DFT results

Q: What does PBEsol give for monoclinic PdSeS in P21/c, #14?
A: The V/N is 19.7 Å³/atom.

Task: estimate the PBE result for a neutral Zn-on-Sn antisite in ZnSnN2 in R3m (28-atom cell, from the pure elements).
Answer: ΔEf 0.89 eV

Q: What does PBEsol give for a monoclinic ordered Mg0.25Cd0.5Hg0.25Se(010) slab in Cm, #8 (6.4 Å film)?
A: The average nearest-neighbor distance ⟨dNN⟩ is 2.571 Å, the separation of the film's two opposite outermost atomic planes is 4.744 Å and the minimum atomic pair distance r_min is 2.513 Å.

Task: estimate the LDA result for L10 NiZn.
Answer: V/N 11.1 Å³/atom
As measured, NiZn (P4/mmm) has a volume of 12.19 Å³/atom (diffraction).

Task: estimate the rev-vdW-DF2 result for a sheet of Hf3S2Se2Te2 in C2/m (2 layers).
Answer: average DOS within approximately ±0.2 eV of the Fermi level 0.170 states/eV per atom

Task: estimate the PBEsol result for a tetragonal ordered InP0.2As0.8(100) slab in I-4, #82 (9.6 Å film).
Answer: ionization potential 4.95 eV

Q: What does PBE+D3(BJ) give for Ba2S3 in I41md?
A: The calculated minimum direct energy gap is 1.577 eV.

Task: estimate the SCAN result for a free-standing 2D crystal of Ge2NBr (remark: doubtful: it includes the strain energy of another functional's geometry).
Answer: ΔHf -0.07 eV/atom

Q: What does PBEsol give for a monoclinic CoFe(001) slab in P2/c, #13 (3.4 Å film)?
A: The average DOS within approximately ±0.2 eV of the Fermi level is 1.001 states/eV per atom, the degree of spin polarisation around EF is -66.62 % and the largest atomic spin magnetic moment is 2.785 Bohr magnetons.

Q: What does LDA give for a rhombohedral ordered AlP0.5Sb0.5(11-20) slab in R3m, #160 (6.2 Å film)?
A: The ionization potential is 5.23 eV.

Q: What does r2SCAN give for monoclinic ordered In0.25Al0.5Ga0.25As0.75Sb0.25 in Cm, #8?
A: The calculated minimum direct energy gap is 1.009 eV.

Q: What does PET-OMat-S (machine-learned potential) give for AlBPN in I212121?
A: The V/N is 11.4 Å³/atom.